Within DFT (PBE), As1 In1 Ni1 Zn1 [P3m1] is found to have a density of electronic states g(E) within roughly 0.2 eV on either side of the Fermi level of 0.437 states/eV per atom and a Fermi-surface average of vF of 6.580 10⁵ m/s.
CsCl-type VMn (+1.8% shear strain between [001] and [110]) was studied in DFT (PBEsol), where its average nearest-neighbour interatomic distance equals 2.436 Å, its shortest Mn–X distance (X in the first shell) equals 2.436 Å and its distance from manganese to the furthest atom in its first coordination sphere equals 2.478 Å.
Li2 O6 Ti1 W1 [R3] was studied in DFT (PBEsol), where its directionally averaged hole effective mass (harmonic mean) equals 1.748 m_0, its arithmetic mean of the Voigt and Reuss shear moduli equals 44.95 GPa, its E_VRH equals 116.2 GPa, its stiffness matrix element C11 equals 231.8 GPa and its stiffness matrix element C12 equals 103.4 GPa.
Within DFT (PBEsol), a two-dimensional structure of ordered Hf₀.₅Zr₀.₅Se₅ (-0.5% biaxial strain in its plane) is found to have a strain energy per atom of 0.552 meV per atom and a mean in-plane stress (σxx + σyy)/2 (negative in compression) of -0.447 N/m.
Within HSE06 hybrid DFT, CaZnHf2O6 [P4/mmm] is found to have a theoretical bandgap of 1.27 eV.
beta-silicon nitride (started as P63) was studied in DFT (PBEsol), where its E_f equals -1.26 eV/atom. In the lab, it shows a formation enthalpy of -828 kJ/mol (powder, 298.15 K, fluorine combustion calorimetry).
Co3 Ni3 Pd2 [Pm] (+1% biaxial strain in the (001) plane) was studied in DFT (PBE), where its density of electronic states g(E) within roughly 0.2 eV on either side of the Fermi level equals 1.306 states/eV per atom, its spin polarization around the Fermi energy equals -76.87 %, its largest on-site spin moment equals 1.868 μ_B, its strain energy per atom equals 2.404 meV per atom and its mean in-plane stress (negative in compression) equals 3.264 GPa.
Cr2PBr2I [Pmm2] (no spin) was studied in rev-vdW-DF2, where its average volume per atom equals 21.3 Å³ per atom.
Within LDA+U, F3 Li1 Ta1 [R3̄] is found to have a theoretical bandgap of 0.39 eV.
Within DFT (PBEsol), In1 La2 O6 Ti1 [P4/mmm] is found to have an average volume per atom of 13.0 Å³ per atom.
Within DFT (PBE), a two-dimensional structure of Re1 S2 Se2 W1 (remark: doubtful) is found to have a workfunction of 4.17 eV.
Hg4 Pb1 S5 [Imm2] (-2% biaxial strain in the (100) plane) was studied in PBE+D3, where its theoretical bandgap equals 0.63 eV.
Within DFT (PBE), B1 In3 P4 [Pm] is found to have a theoretical lowest direct band-gap energy E_dir of 0.177 eV.
Within DFT (PBEsol), Se1 Te2 Zn3 [P3̄m1] (on the lattice of Sn3SeTe2) is found to have an average nearest-neighbour interatomic distance of 3.039 Å and a ⟨d⟩ from the Zn site to its 6 NNs of 3.089 Å.
Al1 Co1 Ni1 [P3m1] was studied in DFT (PBE), where its average volume per atom equals 11.8 Å³ per atom.
Al1 As1 Ga1 Sb1 [P3m1] was studied in DFT (PBE), where its average volume per atom equals 27.1 Å³ per atom.
Au1 Cu1 Si4 Ti2 [P4̄m2] (at 5 GPa) was studied in DFT (PBEsol), where its cell parameter a equals 3.588 Å, its lattice constant c equals 8.531 Å, its volumetric mass density equals 7.087 g/cm³, its average nearest-neighbour interatomic distance equals 2.550 Å, its shortest Cu–X distance (X in the first shell) equals 2.532 Å and its distance from copper to the furthest atom in its first coordination sphere equals 2.537 Å.
Within DFT (PBEsol), hcp silver [P6₃/mmc] (+1.2% biaxial strain in the (10-10) plane) is found to have a density of electronic states g(E) within roughly 0.2 eV on either side of the Fermi level of 0.289 states/eV per atom, a Fermi-surface average of vF of 13.06 10⁵ m/s and a mean in-plane stress (negative in compression) of 1.838 GPa.
Within mBJ, O6 Pb2 Sn1 Ti1 [I4/m] (+1% biaxial strain in the (110) plane) (remark: doubtful) is found to have a me* of 0.47 m_0.
Within DFT (PBE), Al1 La2 Ni1 O6 [C2/m] is found to have an average volume per atom of 11.5 Å³ per atom.
tantalum [Im3̄m] was studied in DFT (PBE), where its stiffness matrix element C44 equals 80.80 GPa, its Poisson's ratio νH in the Hill approximation equals 0.343, its vL (polycrystal) equals 4.169 km/s, its polycrystalline shear wave velocity equals 2.039 km/s and its Debye temperature ΘD from the average sound velocity equals 259.2 K. Experiment gives it a C44 of 82.5 GPa (single crystal, 293 K, adiabatic), a Poisson's ratio of 0.35 (annealed), a longitudinal speed of sound of 4240 m/s, or 4.24 km/s (bcc (A2)), a transverse speed of sound of 2040 m/s (polycrystal) and a Debye temperature of 245 K (bcc, 298 K).
Within MS2, CoNiGeSi [Pmc21] (+5.4% shear strain between [001] and [100]) is found to have a density of electronic states g(E) within roughly 0.2 eV on either side of the Fermi level of 0.301 states/eV per atom.
Within rev-vdW-DF2, Nb1 Te4 W1 [P6̄m2] (+2% biaxial strain in the (0001) plane) is found to have a density of electronic states g(E) within roughly 0.2 eV on either side of the Fermi level of 0.544 states/eV per atom, a strain energy per atom of 8.009 meV per atom and a mean in-plane stress (negative in compression) of 2.579 GPa.
Cd2SeSO8 [Pm] (+2% biaxial strain in the (001) plane) was studied in DFT (PBE), where its theoretical bandgap equals 2.12 eV.
Within DFT (PBE), Au2 Co1 Sn1 [C2/m] (at 0.5 GPa) (remark: doubtful: it relaxed to a cell whose proportions differ from the given one's by over 8%) is found to have an average volume per atom of 18.5 Å³ per atom.
Within GW (G0W0@PBE), half-Heusler ZrCoBi (-0.75% uniaxial strain along [110]) is found to have a theoretical lowest direct band-gap energy E_dir of 1.806 eV.
ordered Cd₀.₂Zn₀.₈S [I4̄m2] was studied in DFT (PBE), where its directionally averaged hole effective mass (harmonic mean) equals 0.363 m_0.
Hf2 Mo3 N6 W1 [P3m1] was studied in r2SCAN meta-GGA, where its cell parameter a equals 2.925 Å, its lattice constant c equals 17.18 Å, its volumetric mass density equals 11.91 g/cm³, its average nearest-neighbour interatomic distance equals 2.204 Å, its shortest W–X distance (X in the first shell) equals 2.190 Å and its distance from tungsten to the furthest atom in its first coordination sphere equals 2.205 Å.
Within r2SCAN meta-GGA, NbMoN2 [P-6m2] (at 7.5 GPa) is found to have a change in cell volume of -2.124 %.
Within DFT (PBEsol), Cr3Ge [Pm-3m] is found to have a density of electronic states g(E) within roughly 0.2 eV on either side of the Fermi level of 1.425 states/eV per atom and a Fermi-surface average of vF of 2.326 10⁵ m/s.
ε-iron monosilicide [P2₁3] was studied in DFT (PBEsol), where its average volume per atom equals 10.7 Å³ per atom.
Within DFT (PBEsol), Hf1 O9 Sr3 Ti2 [P4/mmm] (at 8 GPa) is found to have a theoretical lowest direct band-gap energy E_dir of 2.170 eV.